Computed values

Task: estimate the MACE-MPA-0 (machine-learned potential) result for Ga₄Al₃PAs₆ [R3m].
Answer: average volume per atom 23 Å³/atom

Q: What does r2SCAN+rVV10 give for PbB₂HfO₆ [R3̄]?
A: The average volume per atom is 12 Å³/atom.

Task: estimate the MACE-MPA-0 (machine-learned potential) result for PbSiO₄ [P222₁].
Answer: average volume per atom 19 Å³/atom

Task: estimate the HSE06 result for BeCu2Cl4 [I-42m] (at 16 GPa).
Answer: average volume per atom 16 Å³/atom

Q: What does r2SCAN give for Y₂ZrN₃ [P3̄m1] (16 GPa)?
A: The average volume per atom is 13 Å³/atom.

Q: What does MACE-MPA-0 (machine-learned potential) give for Ta₂Co [I4/mcm]?
A: The average volume per atom is 16 Å³/atom.
In experiments on Ta2Co (I4/mcm), the volume is 15.49 Å³/atom (diffraction).

Q: What does MACE-MPA-0 (machine-learned potential) give for HfPtSi [P6̄2m]?
A: The average volume per atom is 16 Å³/atom.
Measurements on HfPtSi (Pnma) find a volume of 15.91 Å³/atom (diffraction).

Q: What does PBEsol give for LaIn₂HgSi [I4mm]?
A: The average volume per atom is 24 Å³/atom.

Task: estimate the r2SCAN+rVV10 result for LaTi₂Ni [P4/mmm].
Answer: average volume per atom 19 Å³/atom

Q: What does r2SCAN give for RbZn₄P₂As [P4/mmm]?
A: The average volume per atom is 21 Å³/atom.

Task: estimate the LDA result for ScGaSb₂Te₆ [R3m].
Answer: average volume per atom 29 Å³/atom

Task: estimate the PBEsol result for AgCuCdSiSe₄ [I4̄].
Answer: average volume per atom 23 Å³/atom

Task: estimate the rVV10 result for GdAuSTe [R-3m].
Answer: average volume per atom 28 Å³/atom

Q: What does LAK give for Si₇C [Pmm2] (under uniaxial strain of -1.6% in the [100] direction)?
A: The average volume per atom is 17 Å³/atom.

Q: What does PBEsol give for CdLu₃N [Pm3̄m]?
A: The average volume per atom is 20 Å³/atom.

Q: What does HSE06 give for Ta₅W [Cmmm]?
A: The average volume per atom is 18 Å³/atom.

Task: estimate the r2SCAN result for TlSiO₃ [P3̄1m].
Answer: average volume per atom 15 Å³/atom

Task: estimate the LDA result for ZnCdHgO₃ [P1].
Answer: average volume per atom 14 Å³/atom

Task: estimate the PET-MAD-S 1.6 (machine-learned potential) result for Fr₂Ga₂Sb₂O [C2/m].
Answer: average volume per atom 32 Å³/atom

Task: estimate the HSE03+SOC result for ordered CaHf₀.₅Zr₀.₅Sb₀.₅P₁.₅ [Pm] (+0.5% isotropic strain within the (001) plane).
Answer: average volume per atom 23 Å³/atom

Q: What does WC give for KTl2TaSe4 [I-42m]?
A: The average volume per atom is 30 Å³/atom.

Q: What does SOGGA give for Ag₂CdSiSe₃Te [Cm] (+1.5% isotropic strain within the (100) plane)?
A: The average volume per atom is 26 Å³/atom.

Q: What does SG4 give for B2 CoGa [Pm-3m] (-1% uniaxial strain along [001])?
A: The average volume per atom is 11 Å³/atom.
As measured, unstrained CoGa (Pm-3m) has a volume of 11.92 Å³/atom (diffraction).

Task: estimate the OFR2 result for In₃N₂As [P3m1].
Answer: average volume per atom 19 Å³/atom